{"compound": "SbNbAs2I2", "space_group": "Imm2", "method": "PET-OMAD-S (machine-learned potential)", "average volume per atom [Å^3/atom]": 30.0}
{"compound": "rhombohedral LuAlO3", "space_group": "R32, #155", "method": "r2SCAN meta-GGA", "average volume per atom [Å^3/atom]": 11.0}
{"compound": "α-quartz SiO2", "system": "+1.5% uniaxial strain along [1-100]", "method": "Tersoff (force field)", "average volume per atom [Å^3/atom]": 13.8, "observed": "unstrained SiO2 (P3121): volume = 12.56 Å³/atom (diffraction)"}
{"compound": "cubic Y3GaN4", "space_group": "P-43m, #215", "method": "DFT (PBEsol)", "average volume per atom [Å^3/atom]": 16.2}
{"compound": "LaCuTa2O7", "space_group": "I-4m2", "method": "DFT (PBEsol)", "average volume per atom [Å^3/atom]": 13.0}
{"compound": "C49 HfSi2", "method": "MACE-MPA-0 (machine-learned potential)", "average volume per atom [Å^3/atom]": 16.1, "observed": "volume = 16.23 Å³/atom (diffraction)"}
{"compound": "orthorhombic CaCoOSe", "space_group": "Cmcm, #63", "method": "DFT (PBEsol)", "average volume per atom [Å^3/atom]": 15.5}
{"compound": "V2Ru21B6", "space_group": "Fm-3m", "method": "DFT (PBE)", "average volume per atom [Å^3/atom]": 12.3}
{"compound": "zinc-blende HgTe", "method": "PET-MAD-S 1.6 (machine-learned potential)", "average volume per atom [Å^3/atom]": 35.6, "observed": "volume = 34.01 Å³/atom (diffraction)"}
{"compound": "Ga2AlBN4", "space_group": "Pm", "method": "DFT (PBEsol)", "average volume per atom [Å^3/atom]": 9.6}
{"compound": "BaTeF6", "space_group": "Fdd2", "system": "+2% uniaxial strain along [010]", "method": "PET-OMat-S (machine-learned potential)", "average volume per atom [Å^3/atom]": 17.5, "observed": "unstrained BaTeF6 (Fdd2): volume = 16.11 Å³/atom (diffraction)"}
{"compound": "monoclinic KCrO2", "space_group": "C2/m, #12", "system": "+2% biaxial strain in the (100) plane", "method": "DFT (PBEsol)", "average volume per atom [Å^3/atom]": 12.0, "observed": "unstrained KCrO2 (R-3m): volume = 11.97 Å³/atom (diffraction)"}
{"compound": "fluorite-type SrCl2", "method": "DFT (PBEsol)", "average volume per atom [Å^3/atom]": 27.6, "observed": "volume = 28.30 Å³/atom (diffraction)"}
{"compound": "α-Tl", "method": "r2SCAN meta-GGA", "average volume per atom [Å^3/atom]": 29.8, "observed": "volume = 28.04 Å³/atom (5 K, diffraction)"}
{"compound": "Zn2SSe", "space_group": "P-4m2", "system": "+1% biaxial strain in the (001) plane", "method": "DFT-LDA", "average volume per atom [Å^3/atom]": 20.1}
{"compound": "orthorhombic Ag3Sb", "space_group": "Pmmn, #59", "method": "PET-OMAD-S (machine-learned potential)", "average volume per atom [Å^3/atom]": 18.6, "observed": "volume = 19.03 Å³/atom (diffraction)"}
{"compound": "orthorhombic YScInN3", "space_group": "Imm2, #44", "method": "DFT (PBEsol)", "average volume per atom [Å^3/atom]": 12.7}
{"compound": "monoclinic Hf2Sn2S7Te", "space_group": "Cm, #8", "system": "at 4 GPa", "method": "DFT (PBEsol)", "average volume per atom [Å^3/atom]": 21.9}
{"compound": "monoclinic ordered Ta1.5Nb0.5O5", "space_group": "Pm, #6", "system": "+1.5% biaxial strain in the (100) plane", "method": "PET-OMAD-S (machine-learned potential)", "average volume per atom [Å^3/atom]": 14.0}
{"compound": "TiSi6C7", "space_group": "R3m", "system": "+0.75% biaxial strain in the (0001) plane", "method": "DFT (PBEsol)", "average volume per atom [Å^3/atom]": 10.8}
{"compound": "orthorhombic AgPbAlAs2", "space_group": "Pmmm, #47", "method": "DFT-LDA", "average volume per atom [Å^3/atom]": 26.1}
{"compound": "hexagonal ScAu2P2As", "space_group": "P-6m2, #187", "method": "PBE+D3(BJ)", "average volume per atom [Å^3/atom]": 21.6}
{"compound": "tetragonal LaIrGe3", "space_group": "I4mm, #107", "method": "DFT-LDA", "average volume per atom [Å^3/atom]": 19.1}
{"compound": "hexagonal WAs2", "space_group": "P6_3/mmc, #194", "method": "PBEsol+SOC", "average volume per atom [Å^3/atom]": 19.0}
{"compound": "monoclinic ordered WS1.25Se0.75", "space_group": "Cm, #8", "system": "Cm order with 35% unlike pairs", "method": "MACE-MPA-0+D3(BJ) (machine-learned potential)", "average volume per atom [Å^3/atom]": 19.0}
{"compound": "cubic Ni3Sb", "space_group": "Pm-3m, #221", "method": "DFT (PBE)", "average volume per atom [Å^3/atom]": 13.0, "observed": "Ni3Sb (Pmmn): volume = 13.02 Å³/atom (diffraction)"}
{"compound": "rhombohedral Sb2Se3", "method": "PBEsol+D3(BJ)", "average volume per atom [Å^3/atom]": 24.7, "observed": "Sb2Se3 (Pnma): volume = 27.09 Å³/atom (diffraction)"}
{"compound": "tetragonal K2CuFeH6", "space_group": "P4/mmm, #123", "method": "DFT (PBE)", "average volume per atom [Å^3/atom]": 11.3}
{"compound": "HfZr3Mo2N6", "space_group": "P-3m1", "method": "DFT (PBEsol)", "average volume per atom [Å^3/atom]": 11.3}
{"compound": "fcc Ag", "method": "EAM (force field)", "average volume per atom [Å^3/atom]": 17.1, "observed": "volume = 16.87 Å³/atom (diffraction)"}
{"compound": "hcp Co", "space_group": "P6_3/mmc, #194", "system": "+1.6% biaxial strain in the (0001) plane", "method": "r2SCAN meta-GGA", "average volume per atom [Å^3/atom]": 10.9, "observed": "unstrained Co (P63/mmc): volume = 11.08 Å³/atom (diffraction)"}
{"compound": "zinc-blende CuCl", "space_group": "F-43m, #216", "method": "DFT (PBEsol)", "average volume per atom [Å^3/atom]": 18.9, "observed": "volume = 19.90 Å³/atom (diffraction)"}